## CuPt-ordered InGaSb₂
r2SCAN results
mean atomic volume: 32.1 Å3/atom

## Nb2NiBi in P21/m
SG4 results
mean atomic volume: 17.8 Å3/atom

## NbV₂C in Cmcm, no. 63
rev-vdW-DF2 results
mean atomic volume: 11.9 Å3/atom

## AlB2-type ScB₂
MACE-MPA-0 (machine-learned potential) results
mean atomic volume: 10.0 Å3/atom
experiment: volume = 10.08 Å³/atom (diffraction)

## Au₅Sn in C2/m, no. 12
PBEsol results
mean atomic volume: 17.9 Å3/atom
experiment: Au5Sn (R32): volume = 17.88 Å³/atom (diffraction)

## RbNaCdTe₂ in Cm, no. 8
MACE-MPA-0 (machine-learned potential) results
mean atomic volume: 38.6 Å3/atom

## RuNiCu in Imm2, no. 44, at a pressure of 10 GPa
SCAN results
mean atomic volume: 11.3 Å3/atom

## RhCu₄Al₅ in C2/m, no. 12, +4.5% biaxial strain parallel to (010)
PBEsol results
mean atomic volume: 14.6 Å3/atom

## LiGaSnSe4 in Ama2
PET-OMAD-S (machine-learned potential) results
mean atomic volume: 25.3 Å3/atom

## BiScO₃ in R3m, no. 160
SevenNet-l3i5+D3(BJ) (machine-learned potential) results
mean atomic volume: 14.7 Å3/atom
experiment: BiScO3 (C2): volume = 13.73 Å³/atom (diffraction)

## K₂SnAs₂ in Ibam, no. 72
r2SCAN results
mean atomic volume: 34.0 Å3/atom

## In₂O₃ in C2/m, no. 12, at a pressure of 15 GPa
PBEsol results
mean atomic volume: 11.4 Å3/atom
experiment: In2O3 (R-3c) at ambient pressure: volume = 12.61 Å³/atom (diffraction)

## GaInO₃ in Cmcm, no. 63
SevenNet-0 (machine-learned potential) results
mean atomic volume: 10.7 Å3/atom
experiment: GaInO3 (P63/mmc): volume = 11.42 Å³/atom (diffraction)

## HfNi₆Ge₆ in P6/mmm, no. 191
HSE06 results
mean atomic volume: 13.2 Å3/atom

## WMo₃Se₈ in P-6m2, no. 187, -1% biaxial strain parallel to (0001)
HSE06+D3 results
mean atomic volume: 19.8 Å3/atom

## Ag₃Sn₄ in P-3m1, no. 164
PET-OMat-S (machine-learned potential) results
mean atomic volume: 25.0 Å3/atom

## Zr₂Co₂Ni in Immm, no. 71, +0.8% biaxial strain parallel to (001)
MACE-MPA-0 (machine-learned potential) results
mean atomic volume: 15.4 Å3/atom

## WSSe in Pm, +1.5% uniaxial strain along [001]
r²SCAN+D3(BJ) results
mean atomic volume: 19.6 Å3/atom

## Hg3Zn3SSe5 in P3m1
r2SCAN results
mean atomic volume: 25.5 Å3/atom

## Ni₁₂AlP₃ in P4/mmm, no. 123, +0.8% biaxial strain parallel to (100)
PBEsol results
mean atomic volume: 10.5 Å3/atom

## LaMg₅Ga₂ in Immm, no. 71
SevenNet-0 (machine-learned potential) results
mean atomic volume: 23.3 Å3/atom

## In2B4P3Sb3 in P3m1
PET-OMAD-S (machine-learned potential) results
mean atomic volume: 18.3 Å3/atom

## NbCoAl in P-62m, no. 189
r2SCAN results
mean atomic volume: 14.2 Å3/atom

## V₄Fe₅Al in P4/mmm, no. 123
PBEsol results
mean atomic volume: 11.4 Å3/atom